crystal, symmetry, system, method, remark, average electron effective mass [m_e], observed
Bi12PbO20, I23, -, "HSE06 with spin-orbit coupling where it matters, over all directions", -, 2.58, -
Cu3PS4, Pmn21, -, "r2SCAN, without spin-orbit coupling, over all directions", -, 0.85, -
cubic TiSrO3, Pm-3m, -, r2SCAN+rVV10, -, 0.68, "electron mass = 1.5 mₑ (a cyclotron mass, at a low temperature, by quantum oscillations, on electron-doped single crystals)"
Ca2O2F2, C2/m, -, r2SCAN+rVV10, -, 1.47, -
CaZrSi2O7, C2, -, r2SCAN+rVV10, -, 3.21, -
V2ScK2RbO8, P-3m1, -, r2SCAN+rVV10, -, 1.58, -
HfMgN2, I41/amd, -, "r2SCAN, without spin-orbit coupling, over all directions", -, 0.28, -
Cs2W(O2)4, P21/c, -, r2SCAN+rVV10, -, 18.87, -
AlGa2InO6, C2/c, -, "r2SCAN, without spin-orbit coupling, over all directions", -, 0.29, -
Ruddlesden–Popper Sn2Ba3O7, -, -, "r2SCAN, without spin-orbit coupling, over all directions", -, 0.39, -
Bi2SrO6, P-31m, -, "HSE06 with spin-orbit coupling where it matters, over all directions", -, 0.43, -
orthorhombic TaAgO3, -, -, "HSE06 with spin-orbit coupling where it matters, over all directions", -, 0.48, -
SnMn24Si7O32F16, Cm, carriers: electrons, "HSE06 with spin-orbit coupling where it matters, over all directions", without spin-orbit coupling, 0.66, -
ZrMgO3, R-3, -, r2SCAN+rVV10, -, 3.64, -
CsCd(NO3)Cl2, P63/mmc, -, r2SCAN+rVV10, -, 2.11, -
Ta2Ba4O9, P63/m, -, "HSE06 with spin-orbit coupling where it matters, over all directions", -, 0.96, -